Computed values

At the DFT (PBE) level, HfTaV4 [R-3m] (-4.5% biaxial strain in the (11-20) plane) shows an atomic volume of 15.3 A^3/atom.
According to MACE-MPA-0 (machine-learned potential), Fe3GeSn [R3m, rhombohedral] has an atomic volume of 15.0 A^3/atom.
When unstrained MnNaO2 (C2/m) is measured, the ordered moment is 2.92 μB (for Mn, neutron powder diffraction). At the DFT (PBEsol) level, MnNaO2 [P2/c, monoclinic] (-1.6% biaxial strain in the (010) plane) shows a max. atomic spin moment m_s of 3.411 μ_B, a strain energy per atom of 4.248 meV/atom and a mean in-plane stress (negative in compression) of -3.821 GPa.
According to DFT (PBE), B3Co17Dy2 [R-3m, rhombohedral] has an E_f of -0.08 eV atom⁻¹.